Simulation summary

Calculations on Sb substituting for P in LiFeP in P4/nmm (12.5% Sb) with PBEsol yield a length of lattice vector a of 3.694 Å, a c of 5.962 Å, a mean distance between the dopant and its 4 nearest neighbours of 2.469 Å and a per-atom volume change ΔV/V0 of 3.503 %.
With LDA, we obtain for orthorhombic CeRhAs in Pnma, No. 62 a length of lattice vector a of 7.235 Å, a lattice constant b of 4.316 Å, a c of 7.237 Å, a mass density of 9.345 g/cc, an average nearest-neighbor distance of 2.575 Å and a shortest interatomic distance of 2.470 Å. In experiments on CeRhAs (Pnma), a = 7.535, b = 4.308, c = 7.365 Å (diffraction, on the paper's own axes).
Calculations on monoclinic Ir₃Al₄ in C2/m, No. 12 with PBE yield a length of lattice vector a of 12.04 Å, a lattice constant b of 4.124 Å, a c of 5.061 Å, a mass density of 9.332 g/cc, an average nearest-neighbor distance of 2.529 Å and a lattice angle β of the conventional cell of 104.3 °.
With PBEsol, we obtain for Cu substituting for Zn (Cu_Zn) (site 2 of 2) in trigonal ordered Mg₀.₅Zn₀.₅O in P3m1, No. 156 (1 of 8 replaced) a length of lattice vector a of 3.261 Å, a c of 10.29 Å, a mean distance between the dopant and its 4 nearest neighbours of 1.988 Å and a per-atom volume change ΔV/V0 of -0.184 %.
With PBE, we obtain for Na substituting for Ca (Na_Ca) in rhombohedral Ca₂SiCO₆ in R32, No. 155 (with 25% sodium) a length of lattice vector a of 5.304 Å, a c of 17.15 Å, a mean distance between the dopant and its 6 nearest neighbours of 2.504 Å and a per-atom volume change ΔV/V0 of 2.537 %.
Calculations on triclinic aluminum antimonide in P1, No. 1 with PBEsol yield a length of lattice vector a of 3.901 Å, a lattice constant b of 5.816 Å and a c of 10.44 Å.
With PBEsol, we obtain for C substituting for F (C_F) in silver subfluoride (Ag₂F) in P-3m1, No. 164 (with 25% carbon) a length of lattice vector a of 3.026 Å, a c of 5.441 Å, a mean distance between the dopant and its 6 nearest neighbours of 2.262 Å and a per-atom volume change ΔV/V0 of -0.037 %.
With r2SCAN+rVV10, we obtain for trigonal Ge₂Sb₂S₅ in P-3m1, No. 164 a length of lattice vector a of 3.849 Å, a c of 15.53 Å, a mass density of 4.576 g/cc, an average nearest-neighbor distance of 2.671 Å and an average spacing between adjacent layers of 15.53 Å.
Calculations on VMoSTe3 in P3m1 with rVV10 yield a length of lattice vector a of 3.515 Å and a c of 13.61 Å.
Calculations on Fe substituting for W (Fe_W) (site 2 of 2) in hexagonal ordered W₀.₇₅Mo₀.₂₅Se₂ in P-6m2, No. 187 (1 of 9 replaced) with rev-vdW-DF2 yield a length of lattice vector a of 3.300 Å, a c of 26.06 Å, a mean distance between the dopant and its 6 nearest neighbours of 2.454 Å and a per-atom volume change ΔV/V0 of -0.512 %.
Calculations on hexagonal ordered Hg₀.₅Zn₀.₅Se in P6₃mc, No. 186 with PBEsol yield a length of lattice vector a of 4.146 Å, a c of 13.71 Å, a mass density of 6.898 g/cc, an average nearest-neighbor distance of 2.496 Å and a shortest interatomic distance of 2.429 Å.
With r²SCAN, we obtain for Zr₂InC MAX phase a length of lattice vector a of 3.362 Å and a c of 15.04 Å. Measurements on it find a = 3.34, c = 14.91 Å (MAX phase).
With PBE+D3(BJ), we obtain for trigonal platinum ditelluride in P-3m1, No. 164 a length of lattice vector a of 4.050 Å and a c of 5.100 Å. When it is measured, a = 4.026, c = 5.223 Å (trigonal 1T, single crystal, single-crystal X-ray diffraction).
Calculations on Cu substituting for Ni (Cu_Ni) in hexagonal MoNiP in P-62m, No. 189 (1 of 9 replaced) with PBEsol yield a length of lattice vector a of 5.826 Å, a c of 3.685 Å, a mean distance between the dopant and its 12 nearest neighbours of 2.573 Å and a per-atom volume change ΔV/V0 of 0.431 %.
Calculations on tetragonal molybdenum mononitride in I4/mmm, No. 139 with PBE yield a length of lattice vector a of 2.848 Å, a c of 11.94 Å, a mass density of 7.539 g/cc, an average nearest-neighbor distance of 2.078 Å and a shortest interatomic distance of 2.078 Å. Experiment gives MoN (hexagonal) a density of 9.2 g/cm³ (298 K).
Calculations on N substituting for O (next to 3 Si) in SnSi3O8 in C2/m (4.17% N) with PBE yield a length of lattice vector a of 8.690 Å, a lattice constant b of 5.721 Å, a c of 4.403 Å, a mean distance between the dopant and its 3 nearest neighbours of 1.914 Å and a per-atom volume change ΔV/V0 of 0.540 %.
With PBE+D3(BJ), we obtain for Cl substituting for S (Cl_S) in 1T-hafnium disulphide (with 5.56% chlorine) a length of lattice vector a of 3.594 Å, a c of 5.802 Å, a mean distance between the dopant and its 3 nearest neighbours of 2.675 Å and a per-atom volume change ΔV/V0 of -0.086 %.
With PBE, we obtain for Ni substituting for Co in CsCl-type CoSi in Pm-3m (1 in 16) a length of lattice vector a of 2.787 Å, a mean distance between the dopant and its 8 nearest neighbours of 2.415 Å and a per-atom volume change ΔV/V0 of 0.229 %.
Calculations on Si substituting for Ga in GaAl2As3 in P3m1 (25% Si) with r²SCAN yield a length of lattice vector a of 4.021 Å, a c of 9.753 Å, a mean distance between the dopant and its 4 nearest neighbours of 2.402 Å and a per-atom volume change ΔV/V0 of -0.291 %.
With PBEsol, we obtain for Bi substituting for Ir in IrO2 in P42/mnm (1 in 8) a length of lattice vector a of 4.559 Å, a c of 3.211 Å, a mean distance between the dopant and its 6 nearest neighbours of 2.158 Å and a per-atom volume change ΔV/V0 of 4.825 %.
With PBEsol, we obtain for LaAlO3 in Imma a length of lattice vector a of 5.339 Å, a lattice constant b of 7.539 Å and a c of 5.362 Å.
With PBE, we obtain for LiAgS in F-43m a length of lattice vector a of 6.008 Å, a mass density of 4.499 g/cc, an average nearest-neighbor distance of 2.601 Å and an average distance d_avg from Ag to the 4 nearest atoms of 2.601 Å.
With r²SCAN, we obtain for SrZn2Sb2 in P-3m1 a length of lattice vector a of 4.509 Å and a c of 7.731 Å. In the lab, it shows a = 4.503, c = 7.721 Å (polycrystal).
Calculations on Si substituting for Al (Si_Al) in trigonal AlB₂P₃ in P3m1, No. 156 (1 of 4 replaced) with PBE yield a length of lattice vector a of 3.387 Å, a c of 8.636 Å, a mean distance between the dopant and its 4 nearest neighbours of 2.238 Å and a per-atom volume change ΔV/V0 of -1.759 %.